Formula, Symmetry, System, experiment, Theory, Remark, Result
tetragonal ordered CdSnSe₀.₅S₁.₅, I4/mmm, -, -, DFT-PBEsol, -, V/N 22.3 Å^3/atom
cubic Co₇In, Fm3̄m, at 5 GPa, -, MN15-L, -, net spin moment 1.56 Bohr magnetons per atom
tetragonal WPd₄, I4/m, -, -, EAM (force field), -, lowest optical phonon frequency at Γ (imaginary shown as negative) 109.1 cm⁻¹
tetragonal ordered Ba₂.₅Sr₁.₅CaZn, I4mm, I4mm order with 47% unlike pairs, -, rev-vdW-DF2, doubtful: it includes the strain energy of another functional's geometry, ΔE relative to the Imm2 configuration -5.496 meV atom⁻¹
triclinic C₄H₆N₄O₃Se₂, P1̄, at 2 GPa, -, DD-RSH-CAM, -, calculated band gap 5.70 eV
orthorhombic TaW₅Cr, Fmm2, -, -, MACE-MPA-0 (machine-learned potential), -, lowest optical phonon frequency at Γ (imaginary shown as negative) 53.12 cm⁻¹
orthorhombic Sr₄Zn₃Ga, Pmm2, -, -, DFT-HSE06, -, θD from the mean sound velocity 192.9 K
monoclinic CoNi₅, P2/m, +1% biaxial strain in the (100) plane, -, SOGGA11, -, net spin moment 0.82 Bohr magnetons per atom
tetragonal MnFeSe₂, P4̄m2, -1.5% uniaxial strain along [001], -, r2SCAN+D3(BJ), -, "density of states N(E) averaged over approximately EF ± 0.2 eV 0.479 states/eV per atom; average vF 3.658 10⁵ m/s; DOS spin polarization near EF 1.54 %; largest single-site spin moment (m_max) 2.779 μ_B; strain energy per atom 0.681 meV atom⁻¹; σ (uniaxial, tension positive) -0.728 GPa"
Pb2SeTe, Fd-3m, -, -, MACE-MPA-0 (machine-learned potential), -, formation energy -0.50 eV/atom
BaAg2SnSe3Te, P1, -, -, SevenNet-0 (machine-learned potential), -, V/N 30.8 Å^3/atom
rhombohedral In₂Al₃AsBi₄, R3m, -, -, PBEsol+D3(BJ), -, formation energy 0.14 eV/atom
Ta2CuCo3Ni2, Cmmm, -, -, DFT-PBEsol, -, θD from the mean sound velocity 450.1 K
C2H12F6N6Ti, C2/m, -, -, r2SCAN+D3(BJ), -, calculated lowest direct bandgap 3.194 eV
ScRuZn5, P4/mmm, "+2.4% biaxial strain in the (001) plane, other dimensions held", -, DFT (LDA), -, density of states N(E) averaged over approximately EF ± 0.2 eV 0.627 states/eV per atom
cubic ScPtCuGa, F4̄3m, -, -, DFT-r2SCAN, -, cell length a 6.265 Å; density ρ 10.08 g/cm^3; mean distance to the closest neighbouring atom 2.713 Å
BaSrAu2S2F2, P4mm, -, -, DFT (LDA), -, calculated lowest direct bandgap 0.377 eV
orthorhombic PdNiPtSi₂, Pmc2₁, +2.4% biaxial strain in the (100) plane, -, HSE12s+SOC, -, calculated band gap 0.00 eV
orthorhombic Cr₅Ni₃, Cmmm, -, -, rVV10, doubtful: it includes the strain energy of another functional's geometry, formation energy 0.12 eV/atom
cubic RaSrCaFeS₆, F4̄3m, spins ferromagnetic, -, DFT-r2SCAN, doubtful: it includes the strain energy of another functional's geometry, formation energy -1.27 eV/atom
cubic Ag₃TlZrS₄, P4̄3m, -, -, DFT (LDA), -, calculated lowest direct bandgap 2.302 eV
orthorhombic Cd₂ZnSSe₂, Cmc2₁, +1.2% uniaxial strain along [100], -, DFT-HSE06, -, calculated band gap 2.01 eV
tetragonal Mg₂ZnO₃, I4/mmm, -1% biaxial strain in the (100) plane, -, DFT-PBEsol, -, lattice parameter c 12.55 Å; density ρ 4.795 g/cm^3; mean distance to the closest neighbouring atom 2.086 Å; smallest first-neighbour distance of magnesium 2.077 Å; longest Mg bond length in the first coordination shell 2.115 Å; lattice strain Δd/d0 of the (100) planes 0.604 %
monoclinic CsAlS₂, C2/c, -2.25% uniaxial strain along [010], -, GLLB-SC, -, me* 0.37 m_e
hexagonal C40 TiSi₂, -, -1% biaxial strain in the (10-10) plane, unstrained TiSi2 (Fddd): volume = 14.14 Å³/atom (diffraction), DFT-HSE06, -, V/N 13.7 Å^3/atom
trigonal MgHgCdS₃, P3m1, -, -, DFT-PBEsol, -, θD from the mean sound velocity 214.1 K
cubic NaLaRuH₆, F4̄3m, -, -, WC, without LO-TO splitting, maximum zone-center phonon frequency (no LO-TO splitting) 1795 cm⁻¹
monoclinic CrSBr, C2/m, -, -, r2SCAN+rVV10, -, average distance from the S site to its 3 nearest neighbors 2.340 Å
trigonal ordered Ga₀.₅Al₀.₅P₀.₅As₀.₅, P3m1, -1.5% biaxial strain in the (0001) plane, -, GFN1-xTB (tight binding), -, V/N 21.8 Å^3/atom
trigonal HfTaSnTe₆, P3m1, -, -, MS2, doubtful: it includes the strain energy of another functional's geometry, formation energy -0.38 eV/atom
monoclinic TeSe₃O₈, Pm, "+2% uniaxial strain along [010], other dimensions held", -, HSE06+D3(BJ), -, calculated lowest direct bandgap 4.844 eV; median of the optical transition energies 8.095 eV
monoclinic ordered In₀.₈Al₀.₂P₀.₄Sb₀.₆, C2, -, -, DFT (LDA), doubtful: the gap is so narrow that the bands may be crossed or inverted, calculated lowest direct bandgap 0.061 eV